DFT results

LiCuZn<sub>4</sub> in Amm2, no. 38 | DFT-PBEsol | computed band gap 0.0 eV
Sr<sub>3</sub>In<sub>4</sub>Se<sub>5</sub> in P-3m1, no. 164 | hybrid DFT (HSE06) | computed band gap 1.2 eV
layered lithium cobalt oxide | hybrid DFT (HSE06) | computed band gap 4.3 eV
sodium disilicate (Na<sub>2</sub>Si<sub>2</sub>O<sub>5</sub>) in Pbcm, no. 57 | hybrid DFT (HSE06) | computed band gap 6.2 eV
Mg<sub>3</sub>(SO<sub>4</sub>)<sub>2</sub>(SeO<sub>4</sub>) in I4<sub>1</sub>/amd, no. 141 | HSEsol | computed band gap 6.3 eV
Ba<sub>3</sub>PO<sub>2</sub>N<sub>2</sub>H in Pnma, no. 62 | DFT (r2SCAN) | computed band gap 3.0 eV
Cd<sub>7</sub>Te<sub>6</sub>S in R3m, no. 160 | DD-r2SCANH with spin-orbit coupling | computed band gap 1.2 eV
Li<sub>4</sub>WO<sub>5</sub> in I4, no. 79 | hybrid DFT (HSE06) | computed band gap 4.8 eV [measured: Li4WO5 (P-1): optical gap 4.12 eV (powder, absorption onset in UV-Vis diffuse reflectance)]
Ti6IrSnO in Pmn21 | DFT-PBEsol | computed band gap 0.0 eV
CsBe6Si9P15 in Cmcm | hybrid DFT (HSE06) | computed band gap 1.6 eV
Te<sub>6</sub>S<sub>3</sub>O<sub>20</sub> in Pmn2<sub>1</sub>, no. 31 | hybrid DFT (HSE06) | computed band gap 3.5 eV
TlYSe<sub>2</sub> in P6<sub>3</sub>/mmc, no. 194 | QSGW | computed band gap 2.5 eV
Mg<sub>11</sub>HfBeSi<sub>11</sub>As<sub>24</sub> in P1, no. 1 | r2SCANh | computed band gap 2.1 eV
B<sub>4</sub>AsP<sub>3</sub> in I-42m, no. 121 | an optimally tuned hybrid with spin-orbit coupling | computed band gap 2.0 eV
Zn2GaPN4 in I-4 | DD-r2SCANH with spin-orbit coupling | computed band gap 4.4 eV
Zn<sub>6</sub>SbBrO<sub>12</sub> in R-3, no. 148 | hybrid DFT (HSE06) | computed band gap 2.0 eV
monoclinic NaMgAl₃TiSi₂O₁₂ in C2 | hybrid DFT (HSE06) | computed band gap 5.4 eV
BaSrCa5Bi2SiO6 in Amm2 | DFT (r2SCAN) | computed band gap 1.2 eV
sinhalite (MgAlO(BO<sub>3</sub>)) | DFT (r2SCAN) | computed band gap 5.4 eV
In4SeS4 in Cm | hybrid DFT (HSE06) | computed band gap 1.2 eV
BaMgH<sub>3</sub>F in Pnma, no. 62 | r2SCAN0 | computed band gap 5.2 eV
Na<sub>2</sub>BaTe<sub>2</sub> in P-3m1, no. 164 | DFT (r2SCAN) | computed band gap 2.9 eV
zinc selenite (ZnSeO<sub>3</sub>) in Pnma, no. 62 | hybrid DFT (HSE06) | computed band gap 5.2 eV
Hf<sub>2</sub>Zr<sub>3</sub>Ge<sub>5</sub> in Cmcm, no. 63 | DFT (r2SCAN) | computed band gap 0.0 eV
GaCrO3 in R32 | r2SCAN+U | computed band gap 3.3 eV
Fe5O8 in P21/c | r2SCAN+U | computed band gap 0.3 eV
Zr8W16O63Te in R3 | hybrid DFT (HSE06) | computed band gap 2.8 eV
LuRhAl in Pnma, no. 62 | DFT (r2SCAN) | computed band gap 0.0 eV
Co<sub>5</sub>MnAu<sub>6</sub>O<sub>12</sub> in C2/m, no. 12 | r2SCAN+U | computed band gap 0.3 eV
cesium tungstate (Cs<sub>2</sub>WO<sub>4</sub>) in Fmm2, no. 42 | hybrid DFT (HSE06) | computed band gap 6.0 eV
delafossite LaCuO2 in R-3m | hybrid DFT (HSE06) | computed band gap 3.9 eV
RbTh<sub>2</sub>P<sub>3</sub> in P-3m1, no. 164 | HSE06 with spin-orbit coupling | computed band gap 1.4 eV